First-principles data

- CaPtLi2 [P4/mmm]: BLYP volume per atom 20.0 Å³/atom
- CaCd2ZnTe4 [I-4]: r²SCAN+D3(BJ) (remark: doubtful: it includes the strain energy of another functional's geometry) formation energy -0.76 eV/atom
- Sr2Bi2O2Se3 [C2/m]: HSE06 hybrid DFT volume per atom 24.8 Å³/atom [experimental value: Sr2Bi2O2Se3 (P21/c): volume 24.33 Å³/atom (295 K, diffraction)]
- CoPt3Ni4 [P4/mmm]: r2SCAN meta-GGA formation energy -0.08 eV/atom
- Y3ScO [Pm-3m]: HSE06 hybrid DFT density of electronic states g(E) within roughly 0.2 eV on either side of the Fermi level 1.128 states/eV per atom
- Ga4AlP3As2 [Imm2]: DFT (PBEsol) directionally averaged hole effective mass (harmonic mean) 0.299 mₑ, Voigt–Reuss–Hill shear modulus 47.53 GPa, VRH Young's modulus 118.8 GPa, VRH Poisson's ratio 0.249, HV (empirical estimate) 7.178 GPa
- AlB3SbAs3 [Pm]: DFT-LDA computed band gap 0.59 eV
- TiZrCGe [P-6m2]: MACE-MPA-0 (machine-learned potential) C44 93.46 GPa, VRH Poisson's ratio 0.273, polycrystalline longitudinal sound velocity 6.355 km s⁻¹, transverse elastic wave velocity in the polycrystal 3.549 km s⁻¹, Debye temperature from elastic wave velocities 477.6 K
- Li3AuSe2 [R-3c]: PBEsol+D3(BJ) volume per atom 17.9 Å³/atom
- BaZnGa2Al [I-4m2]: DFT (PBEsol) volume per atom 21.4 Å³/atom
- Co3NCl2I [Pm]: r²SCAN+rVV10 (remark: without LO-TO splitting) top zone-centre optical mode 672 1/cm
- TlAlPAs [P-4m2]: HSE06 hybrid DFT computed band gap 0.89 eV